DFT results

Ca2GaIrO6 [C2/m] was studied in HSE06 hybrid DFT, where its sizes of the largest moments within atomic spheres (Ir) equals 0.88 μB and its sizes of the largest moments within atomic spheres (O) equals 0.15 μB.

Within r²SCAN+U, CuPdO2 [Pmmm] is found to have a states at the Fermi level of 0.14 per eV per atom.

CuIn2S4 [Fd-3m] was studied in r2SCAN meta-GGA, where its unscreened plasma energy of free electrons equals 2.16 eV, its lowest plasmon equals 1.43 eV, its width of clear window above plasmon equals 1.10 eV, its sunlight absorbed by an opaque piece equals 69 %, its daylight through a 10 nm film equals 88 % and its mean interband ε2 from 800 to 2500 nm equals 4.8.

Sr2MnGaTe5 [Cmc21] was studied in r²SCAN+rVV10, where its net magnetic moment equals 0.45 μB/atom.

Within r2SCAN meta-GGA, LiBi(CO3)2 [R-3] is found to have a hole mass (in the ab plane) of 2.3 m_e and a hole mass (along c) of 14 m_e.

Ba2BiSb2 [Immm] was studied in r²SCAN+rVV10, where its permittivity at 633 nm (ε1) equals 2.5 and its permittivity at 633 nm (ε2) equals 12.

Within r2SCAN meta-GGA, FeCuSb [R3m] is found to have a volume of 16.7 Å³/atom.

Ca2Au3Ga5 [Ibam] was studied in r2SCAN meta-GGA, where its field gradient Vzz (Ca) equals 1.58 ×10²¹ V/m², its field gradient's asymmetry (Ca) equals 0.33, its quadrupole coupling size (Ca) equals 1.56 MHz and its highest NQR line (Ca) equals 0.331 MHz.

Within r2SCAN meta-GGA, NaAg(CN)2 [C2/c] is found to have a volume of 17.1 Å³/atom. In the lab, it shows a volume of 17.61 Å³/atom (diffraction).

EuMgF4 [Cmcm] was studied in r2SCAN meta-GGA, where its net magnetic moment equals 1.17 μB/atom.

Pd2Au7 [P-31m] was studied in r2SCAN meta-GGA, where its states at the Fermi level per eV per atom of its element (Pd 4d) equals 0.42 and its states at the Fermi level per eV per atom of its element (Au 5d) equals 0.087.

Within r²SCAN+rVV10, SrPtSb [P-6m2] is found to have a states at Fermi level with spin-orbit coupling of 0.43 per eV per atom.

Ba2MnF6 [P-3m1] was studied in r²SCAN+U, where its net magnetic moment equals 0.00 μB/atom.

Within r²SCAN+U, KMnScF6 [P-31c] is found to have a formation energy of -3.56 eV/atom.

MnFeSn4 [I4/mcm] was studied in r2SCAN meta-GGA, where its mean Bader basin volume (Mn) equals 14.4 Å³, its mean Bader basin volume (Fe) equals 14.3 Å³ and its mean Bader basin volume (Sn) equals 23.7 Å³.

Within r2SCAN meta-GGA, GdScO3 [R-3c] is found to have a Neel temperature of 5.3 K, a mean field temperature of 6.9 K, a Curie Weiss temperature of -4.6 K, a magnon bandwidth of 0.55 meV, a fastest magnon speed of 0.19 km/s and a slowest magnon speed of 0.15 km/s. Experiment gives GdScO3 (Pnma) a Néel temperature of 2.6 K (by magnetisation and heat capacity, on a single crystal) and a Curie-Weiss temperature of -6 K (approximate, Curie-Weiss fit 1.2-80 K, magnetic susceptibility).

ScMn6Ge6 [Immm] was studied in r2SCAN meta-GGA, where its plasma frequency equals 3.00 eV, its rms Fermi velocity equals 3.49 ×10⁵ m/s, its resistivity times mean free path equals 21.9 ×10⁻¹⁶ Ω m², its lowest plasma frequency equals 2.51 eV, its highest plasma frequency equals 3.80 eV and its resistivity times mean free path along best axis equals 15.9 ×10⁻¹⁶ Ω m².

Zn3V4(PO4)6 [P-1] was studied in r²SCAN+U, where its elastic constant (C24) equals 9.7 GPa, its elastic constant (C25) equals -8.2 GPa, its elastic constant (C26) equals -1.8 GPa, its elastic constant (C34) equals 3.2 GPa, its elastic constant (C35) equals -13.6 GPa and its elastic constant (C36) equals -3.7 GPa.

Within r²SCAN+rVV10, Zr2PS2 [R-3m] is found to have a nearest neighbours (Zr–S) of 2.57 Å and a nearest neighbours (Zr–P) of 2.64 Å.

Au8Al2Si [Immm] was studied in r2SCAN meta-GGA, where its formation energy equals -0.13 eV/atom.

Within r2SCAN meta-GGA, CaLaGaO4 [Pnma] is found to have a field gradient Vzz (Ca) of 2.90 ×10²¹ V/m², a field gradient's asymmetry (Ca) of 0.87, a quadrupole coupling size (Ca) of 2.86 MHz, a highest NQR line (Ca) of 0.564 MHz, a field gradient Vzz (La) of 13.0 ×10²¹ V/m² and a field gradient's asymmetry (La) of 0.09.

Ba3SnO4 [Pmn21] was studied in r2SCAN meta-GGA, where its gap slope with pressure equals -55.8 meV/GPa, its calculated gap slope with log volume equals 3.24 eV, its calculated least direct gap slope with log volume equals 1.14 eV and its hydrostatic bulk modulus equals 58.1 GPa.

Within r2SCAN meta-GGA, YCoSiN [P4/nmm] is found to have an interband ε2 (0.5 eV) of 1.2, an interband ε2 (0.75 eV) of 4.9, an interband ε2 (1 eV) of 7.4, an interband ε2 (1.25 eV) of 6.8, an interband ε2 (1.5 eV) of 8.2 and an interband ε2 (2 eV) of 6.4.

Ca3MgFe2(CO3)6 [P-1] was studied in r²SCAN+U, where its elastic constant (C45) equals -0.6 GPa, its elastic constant (C46) equals 13.7 GPa and its elastic constant (C56) equals -18.6 GPa.

Ba2Cu2Ga [R-3m] was studied in r²SCAN+rVV10, where its unscreened plasma energy of free electrons equals 3.79 eV, its least unscreened plasma energy over polarisations equals 2.34 eV, its lowest plasmon equals 8.87 eV, its plasmonic quality −ε1/ε2 at 633 nm equals 0.33, its sunlight absorbed by an opaque piece equals 44 % and its daylight through a 10 nm film equals 42 %.

Ca3In2Ga2 [C2/m] was studied in r2SCAN meta-GGA, where its electrons per atom (filled shells, Ga 4p) equals 2.7 and its band centre from the Fermi level (filled shells, Ga 4p) equals -2.37 eV.

Within r2SCAN meta-GGA, Ca4LaPd5 [P4/mmm] is found to have a permittivity at 633 nm (ε1) of -9.5 and a permittivity at 633 nm (ε2) of 11.

Na3PuV2S6 [C2/m] was studied in r2SCAN meta-GGA, where its energy above hull equals 3 meV/atom, its cohesive energy equals 4.32 eV/atom, its density equals 4.28 g/cm³ and its formation energy with spin-orbit coupling equals -1.535 eV/atom.

Rb2CeCu2Se4 [C2/m] was studied in r²SCAN+rVV10, where its nearest neighbours (Cu–Se) equals 2.43 Å, its nearest neighbours (Ce–Se) equals 2.85 Å and its nearest neighbours (Rb–Se) equals 3.39 Å.

Within r²SCAN+rVV10, Rb2Ba3Br8 [C2/m] is found to have a nearest neighbours (Ba–Br) of 3.16 Å and a nearest neighbours (Rb–Br) of 3.41 Å.

C7H5NOS [P-1] was studied in r²SCAN+rVV10, where its mean Bader basin volume (C) equals 10.0 Å³, its mean Bader basin volume (H) equals 5.7 Å³, its mean Bader basin volume (O) equals 17.6 Å³, its mean Bader basin volume (N) equals 14.1 Å³ and its mean Bader basin volume (S) equals 23.6 Å³.

Within r²SCAN+U shifted to the HSE06 gap, KNaMn2F6 [Cm] is found to have an onset of direct absorption at 1 per μm of 6.01 eV, a calculated onset above band gap of 0.98 eV, an onset of direct absorption at 10 per μm of 6.92 eV, a direct absorption at 589 nm of 0.00 per μm and an efficiency of an ideal solar cell 0.5 μm thick by direct absorption of 0.0 %.